First-principles data

formula; symmetry; theory; remark; result; expt.
trigonal Hg₆S₂SeTe₃; P3m1; r2SCAN; -; "volumetric mass density 7.660 g cm⁻³; mean NN distance 2.677 angstrom; unit-cell edge length a 4.452 angstrom; unit-cell parameter c 21.84 angstrom; average Hg-site bond length (4 nearest neighbors) 2.732 angstrom"; -
hexagonal YAuO₂; P6₃/mmc; r2SCAN; -; "volumetric mass density 7.999 g cm⁻³; mean NN distance 2.085 angstrom; unit-cell edge length a 3.556 angstrom; unit-cell parameter c 12.05 angstrom; average Au-site bond length (2 nearest neighbors) 2.019 angstrom"; -
tetragonal RuPtNi₂Ge₂; P4mm; r2SCAN; -; "volumetric mass density 11.65 g cm⁻³; mean NN distance 2.395 angstrom; unit-cell edge length a 3.592 angstrom; unit-cell parameter c 6.177 angstrom; average Ru-site bond length (13 nearest neighbors) 2.821 angstrom"; -
tetragonal PbO₂; I4₁/amd; PBEsol; -; "volumetric mass density 8.202 g cm⁻³; mean NN distance 2.171 angstrom; unit-cell edge length a 4.239 angstrom; unit-cell parameter c 10.78 angstrom; closest interatomic contact involving lead 2.171 angstrom"; PbO2 (plattnerite, P42/mnm): density = 9.375 g/cm³ (given as specific gravity)
orthorhombic GaAlAs₂; Pmm2; r2SCAN; -; "volumetric mass density 4.487 g cm⁻³; mean NN distance 2.454 angstrom; unit-cell edge length a 4.012 angstrom; unit-cell parameter b 12.03 angstrom; unit-cell parameter c 5.670 angstrom; average As-site bond length (4 nearest neighbors) 2.456 angstrom"; -
rhombohedral OsAlCl₆; R3̄m; r2SCAN; not the ground state; "volumetric mass density 2.720 g cm⁻³; mean NN distance 2.338 angstrom; unit-cell edge length a 12.34 angstrom; unit-cell parameter c 5.969 angstrom; average Al-site bond length (14 nearest neighbors) 3.509 angstrom"; -
tetragonal LaTaSbO; P4/nmm; PBEsol; -; "volumetric mass density 9.149 g cm⁻³; mean NN distance 2.599 angstrom; unit-cell edge length a 4.080 angstrom; unit-cell parameter c 9.978 angstrom; average Sb-site bond length (4 nearest neighbors) 2.833 angstrom"; -
KAgAlGaS4; I-4; r2SCAN; -; "volumetric mass density 3.264 g cm⁻³; mean NN distance 2.409 angstrom; unit-cell edge length a 5.299 angstrom; unit-cell parameter c 13.47 angstrom; average distance d_avg from Ga to the 4 nearest atoms 2.308 angstrom; average distance d_avg from Al to the 4 nearest atoms 2.279 angstrom"; -
Cd4Hg2S3Te2Se; Cm; r2SCAN; -; "volumetric mass density 6.064 g cm⁻³; mean NN distance 2.601 angstrom; unit-cell edge length a 22.55 angstrom; unit-cell parameter b 4.364 angstrom; unit-cell parameter c 7.132 angstrom; interaxial angle β in the conventional cell 90.03 °"; -
hexagonal W₄GaC₂As; P6̄m2; r2SCAN; -; "volumetric mass density 14.03 g cm⁻³; mean NN distance 2.273 angstrom; unit-cell edge length a 3.146 angstrom; unit-cell parameter c 12.48 angstrom; average W-site bond length (3 nearest neighbors) 2.129 angstrom"; -
rhombohedral CdYAsSe; R3m; r2SCAN; -; "volumetric mass density 4.679 g cm⁻³; mean NN distance 2.678 angstrom; unit-cell edge length a 4.472 angstrom; unit-cell parameter c 21.84 angstrom; average Y-site bond length (4 nearest neighbors) 2.755 angstrom"; -
Sr4AsP11; P1; HSE06; -; "volumetric mass density 3.316 g cm⁻³; mean NN distance 2.419 angstrom; unit-cell edge length a 6.249 angstrom; unit-cell parameter b 7.977 angstrom; unit-cell parameter c 8.071 angstrom; average Sr-site bond length (10 nearest neighbors) 3.338 angstrom"; -
β-cristobalite SiO₂; I4̄2d; PBEsol; -; "volumetric mass density 2.166 g cm⁻³; mean NN distance 1.621 angstrom; unit-cell edge length a 5.005 angstrom; unit-cell parameter c 7.353 angstrom; closest interatomic contact involving silicon 1.621 angstrom"; "a = 5.07, c = 7.17 Å (β-cristobalite); SiO2 (phase not stated): density = 2.66 g/cm³ (298 K)"
CuNb5; Cmmm; PBEsol; -; "volumetric mass density 8.737 g cm⁻³; mean NN distance 2.775 angstrom; unit-cell edge length a 4.532 angstrom; unit-cell parameter b 9.793 angstrom; unit-cell parameter c 4.522 angstrom; average Cu-site bond length (8 nearest neighbors) 2.779 angstrom"; -
rhombohedral Mg₄SnSSe₄; R3m; PBEsol; -; "volumetric mass density 4.456 g cm⁻³; mean NN distance 2.725 angstrom; unit-cell edge length a 3.889 angstrom; unit-cell parameter c 48.12 angstrom; average Mg-site bond length (6 nearest neighbors) 2.724 angstrom"; -
tetragonal BaAg₂As₂; I4/mmm; r2SCAN; -; "volumetric mass density 7.092 g cm⁻³; mean NN distance 2.834 angstrom; unit-cell edge length a 4.581 angstrom; unit-cell parameter c 11.22 angstrom; average As-site bond length (5 nearest neighbors) 2.713 angstrom"; a = 4.603, c = 10.867 Å (295 K, diffraction)
monoclinic Y₆Zn₄AlGa; C2/m; r2SCAN; -; "volumetric mass density 5.403 g cm⁻³; mean NN distance 3.051 angstrom; unit-cell edge length a 15.18 angstrom; unit-cell parameter b 5.047 angstrom; unit-cell parameter c 8.754 angstrom; interaxial angle β in the conventional cell 125.2 °"; -
tetragonal Nb₃W₂Al; P4/mmm; r2SCAN; -; "volumetric mass density 11.06 g cm⁻³; mean NN distance 2.781 angstrom; unit-cell edge length a 3.300 angstrom; unit-cell parameter c 9.278 angstrom; average Nb-site bond length (14 nearest neighbors) 2.985 angstrom"; -
NaH2N; P21/m; PBEsol; -; "volumetric mass density 1.722 g cm⁻³; mean NN distance 1.381 angstrom; unit-cell edge length a 3.954 angstrom; unit-cell parameter b 3.326 angstrom; unit-cell parameter c 5.720 angstrom; interaxial angle β in the conventional cell 90.23 °"; NaH2N (Fddd): density = 1.39 g/cm³ (298 K)
orthorhombic ScInAuAl; Pmmm; r2SCAN; -; "volumetric mass density 8.415 g cm⁻³; mean NN distance 2.990 angstrom; unit-cell edge length a 4.224 angstrom; unit-cell parameter b 4.232 angstrom; unit-cell parameter c 4.236 angstrom; average Au-site bond length (12 nearest neighbors) 2.992 angstrom"; -
Sn2SiGe; Imm2; r2SCAN; -; "volumetric mass density 5.028 g cm⁻³; mean NN distance 2.514 angstrom; unit-cell edge length a 4.272 angstrom; unit-cell parameter b 14.13 angstrom; unit-cell parameter c 7.398 angstrom; average distance d_avg from Ge to the 4 nearest atoms 2.589 angstrom"; -
cubic CuAl₅O₈; F4̄3m; r2SCAN; -; "volumetric mass density 4.205 g cm⁻³; mean NN distance 1.860 angstrom; unit-cell edge length a 8.019 angstrom; average distance d_avg from Al to the 4 nearest atoms 1.877 angstrom"; -
YAu2Al; Fm-3m; r2SCAN; -; "volumetric mass density 10.82 g cm⁻³; mean NN distance 2.940 angstrom; unit-cell edge length a 6.790 angstrom; average Al-site bond length (8 nearest neighbors) 2.940 angstrom"; -
Zn4Se2STe; Cm; r2SCAN; -; "volumetric mass density 5.152 g cm⁻³; mean NN distance 2.426 angstrom; unit-cell edge length a 14.98 angstrom; unit-cell parameter b 4.037 angstrom; unit-cell parameter c 6.975 angstrom; interaxial angle β in the conventional cell 117.7 °"; -
orthorhombic ScPdCu₂Ni₂; Imm2; r2SCAN; -; "volumetric mass density 8.450 g cm⁻³; mean NN distance 2.522 angstrom; unit-cell edge length a 4.785 angstrom; unit-cell parameter b 4.799 angstrom; unit-cell parameter c 6.775 angstrom; average distance d_avg from Ni to the 6 nearest atoms 2.397 angstrom"; -
orthorhombic CaPb₃Se₄; Cmmm; HSE06; -; "volumetric mass density 7.060 g cm⁻³; mean NN distance 3.036 angstrom; unit-cell edge length a 8.678 angstrom; unit-cell parameter b 12.25 angstrom; unit-cell parameter c 4.326 angstrom; average Ca-site bond length (6 nearest neighbors) 3.011 angstrom"; -
monoclinic InAl₃N₂Sb₂; Cm; r2SCAN; -; "volumetric mass density 4.773 g cm⁻³; mean NN distance 2.163 angstrom; unit-cell edge length a 15.25 angstrom; unit-cell parameter b 3.081 angstrom; unit-cell parameter c 7.995 angstrom; interaxial angle β in the conventional cell 120.1 °"; -
tetragonal BAl₃Sb₄; P4̄m2; PBEsol; -; "volumetric mass density 4.569 g cm⁻³; mean NN distance 2.549 angstrom; unit-cell edge length a 4.171 angstrom; unit-cell parameter c 12.09 angstrom; average B-site bond length (4 nearest neighbors) 2.414 angstrom"; -
In4AlAs5; R3m; HSE06; -; "volumetric mass density 5.232 g cm⁻³; mean NN distance 2.583 angstrom; unit-cell edge length a 4.258 angstrom; unit-cell parameter c 52.19 angstrom; average As-site bond length (4 nearest neighbors) 2.609 angstrom"; -
triclinic AgAlGeSeS₃; P1; r2SCAN; -; "volumetric mass density 3.947 g cm⁻³; mean NN distance 2.303 angstrom; unit-cell edge length a 5.637 angstrom; unit-cell parameter b 5.750 angstrom; unit-cell parameter c 6.337 angstrom; average distance d_avg from Se to the 3 nearest atoms 2.475 angstrom"; -
cubic CdSn₃Se₄; Pm3̄m; r2SCAN; -; "volumetric mass density 6.225 g cm⁻³; mean NN distance 2.968 angstrom; unit-cell edge length a 5.937 angstrom; average distance d_avg from Cd to the 6 nearest atoms 2.968 angstrom; average distance d_avg from Sn to the 6 nearest atoms 2.968 angstrom"; -
tetragonal Y₆ZnHg₃In₂; I4mm; r2SCAN; -; "volumetric mass density 7.792 g cm⁻³; mean NN distance 3.185 angstrom; unit-cell edge length a 5.172 angstrom; unit-cell parameter c 22.79 angstrom; average distance d_avg from Zn to the 14 nearest atoms 3.380 angstrom; average distance d_avg from Hg to the 14 nearest atoms 3.404 angstrom"; -